At the r²SCAN+SOC level, the (101̄0) surface of AlCu₃La₂ (P6₃/mmc) (4.8 Å film) shows an average DOS within approximately ±0.2 eV of the Fermi level of 0.922 states/eV per atom.
At the r2SCAN level, MgO₆V₂ (C2/m) shows a heat of formation of -2.69 eV atom⁻¹. When it is measured, the formation enthalpy is -2200.5 kJ/mol, or -2.5341 eV/atom (298 K).
According to PBEsol, a neutral Ni vacancy in FeCoNi2 (P4/mmm) (32-atom cell, from the pure elements) has a ΔEf of 2.20 eV.
According to HSE06, the (010) surface of Al₃AsInP₃ (Cm) (6.0 Å film) has a surface formation energy of 0.91 J m⁻².
According to r²SCAN+SOC, Si_Sn in Rh₇Sn (Fm3̄m) (1 in 4) has an energy of substitution of -0.69 eV.
According to r2SCAN, Co5Pd3 (Amm2) has a magnetization M of 1.36 μ_B/atom.
At the r2SCAN level, C₄OTi₅ (R3̄m) shows a cell parameter a of 3.058 Å and a unit cell dimension c of 37.43 Å.
According to r2SCAN, Al substituting for Ni (next to 6 Cu and 6 Ni) in CoNiCu2 (P3m1) (12.5% Al) has an average DOS within approximately ±0.4 eV of the Fermi level of 0.570 states/eV per atom, a degree of spin polarisation around EF of -35.36 %, a total magnetization of the cell of 16.08 μB and a maximum local spin moment of 1.838 μB.
At the HISS level, a slab model of the (100) surface of BiBrMgS₂ (about 13 Å thick (on the ordered crystal's own axes), with Sb for the outermost Bi) shows a calculated VBM–CBM gap of 2.28 eV.
At the HSE06 level, the (101̄0) surface of AlGa₂Rh₄Y (R3̄m) (5.0 Å film) shows an average DOS within approximately ±0.2 eV of the Fermi level of 0.395 states/eV per atom.
At the HSE06 level, PdPtNiTe6 (P312) shows an average DOS within approximately ±0.4 eV of the Fermi level of 0.344 states/eV per atom.
At the r2SCAN level, Cd8PS5Te2 (P1) (close pair) shows a closest separation of the P atom pair of 3.882 Å.
According to PET-OMat-S (machine-learned potential), the (0001) surface of CdO (P6₃/m) (3.7 Å film) has a surface formation energy of 0.50 J m⁻². Experiment gives CdO (Fm-3m) a mean surface energy of 0.5 J/m² (rough surface enthalpy from heat of dissolution of powder, heat of solution calorimetry).
According to PBEsol, neutral Va_Ge (6-fold site) in Ge₄HfN₈Si (R3m) (28-atom cell) has a mean outward NN displacement Δr around the defect of 0.097 Å and a maximum host-atom displacement Δr_max of 0.428 Å.
At the EAM (force field) level, FeCoPd2Ni5 (Cm) shows a polycrystalline shear wave velocity of 2.412 km s⁻¹ and an elastic-constant Debye temperature TD of 352.0 K.
According to PBEsol, BaIrNiSi₂ (I4̄m2) has an incompressibility of 70 GPa.
At the r²SCAN+rVV10 level, Fe_Ir (site 2 of 2) in Al₁₆Ir₇Ti₆ (Fm3̄m) (1 in 7) shows an average DOS within approximately ±0.4 eV of the Fermi level of 0.507 states/eV per atom, a degree of spin polarisation around EF of -17.11 %, a total magnetization of the cell of 2.689 μB and a maximum local spin moment of 1.859 μB.
According to PET-OMAD-S (machine-learned potential), Mg8Sb3AsN2 (Amm2) has a heat of formation of -0.54 eV atom⁻¹.
At the LDA+U level, F_O (next to 3 Na, 2 Ni and 1 Pb) in Na₂NiO₄Pb (P2/m) (25% F) shows a total magnetization of the cell of 0.999 μB and a maximum local spin moment of 0.315 μB.
According to PBEsol, the (112̄0) surface of Hf₂Mg₃ (R3̄m) (11.1 Å film) has an average DOS within approximately ±0.2 eV of the Fermi level of 0.711 states/eV per atom.
At the PBEsol+DMFT level, GaIrV (P6̄2m) shows a maximum PM-phase persistent d-shell moment of 0.325 μB, a largest instantaneous d-shell magnetic moment of 1.904 μB and a quasi-particle mass in units of the bare band mass of 1.292.
At the r2SCAN level, the (010) surface of ordered AlAs₀.₆Sb₀.₄ (Imm2) (10.4 Å film) shows an ionisation energy of 5.31 eV.
At the r²SCAN+SOC level, IrTa (Pmma) shows a V/N of 15.8 A^3/atom. In experiments on it, the volume is 15.47 Å³/atom (diffraction).
At the PBEsol level, FH₂K₃ (Immm) shows a heat of formation of -1.05 eV atom⁻¹.